DFT results

At the r2SCAN+rVV10 level, Mn2CrS6 [C2/m] shows a net magnetization of 0.90 μB per atom.
At the r2SCAN+rVV10 level, F10 Hg3 Nb2 O4 S1 [Fdd2, No. 43] shows an O 2p electron count per atom (filled states) of 4.9, a normalized first moment of the occupied O 2p projected density of states about the VBM of -4.19 eV, a F 2p electron count per atom (filled states) of 5.5 and a normalized first moment of the occupied F 2p projected density of states about the VBM of -4.36 eV.
At the r2SCAN+U level, K3NpO2F5 [I41/amd] shows a mean atomic volume of 17.3 Å3/atom. Experimentally, K3NpO2F5 (I41/a) has a volume of 17.12 Å³/atom (diffraction).
According to r2SCAN meta-GGA, Au8 Ga3 Sr3 [C2/m, No. 12] has a plasma frequency of 3.99 eV, an rms Fermi velocity ⟨v_F²⟩^(1/2) of 5.67 ×10⁵ m/s, a product of resistivity and mean free path of 19.5 ×10⁻¹⁶ Ω m², a smallest principal plasma frequency of 3.39 eV, a plasma frequency along the direction where it is highest of 4.77 eV and a best-axis ρλ of 13.6 ×10⁻¹⁶ Ω m².
According to r2SCAN meta-GGA, Rb2Zn5As4 [Cmcm] has a rate of change of the band gap with pressure of 49.0 meV/GPa, a calculated change in band gap per unit volumetric strain of -2.45 eV and a K of 50.0 GPa.
According to r2SCAN shifted to the HSE06 gap, Na(C2H5O2N)(NO3) [Cc] has a RI at 589 nm (vibration direction 18° from a) of 1.46, a refractive index along the b axis at 589 nm of 1.60 and a refractive index at 589 nm at 11° to the c axis of 1.61.
According to r2SCAN meta-GGA, Al3 Hf3 Ir1 Pd2 [P-62m, No. 189] has a reflectivity for light of wavelength 450 nm of 47 %, a reflectivity for light of wavelength 550 nm of 57 %, a reflectivity for light of wavelength 633 nm of 58 % and a reflectivity for light of wavelength 650 nm of 57 %.
According to r2SCAN+U, O4 Ti1 V1 [Pm, No. 6] has an electron effective mass of 1.80 m_e.